Calculated properties

platinum(IV) oxide (P6_3mc), nanosheet, 5 layers
functional: PBE0@PBE
computed electronic band gap: 3.6 eV
lab value: PtO2 (P-3m1): band gap = 1.8 eV (nanostructure, quoted from Jin et al.)

zinc-blende ZnSe (F-43m), (110) surface, 6.1 Å film
functional: HSE06@PBE
computed electronic band gap: 2.9 eV
lab value: bulk ZnSe (cubic, F-43m): band gap = 2.6 eV

alpha-LiAlO2 (R-3m)
functional: GGA-PBEsol
computed electronic band gap: 6.3 eV

(11-20)-oriented ordered Mg0.5Zn0.5O surface (P3m1), 9.9 Å film
functional: HSE06@PBE
computed electronic band gap: 3.7 eV
lab value: Mg0.5Zn0.5O (alloy, P63mc): band gap = 4.5 eV (film)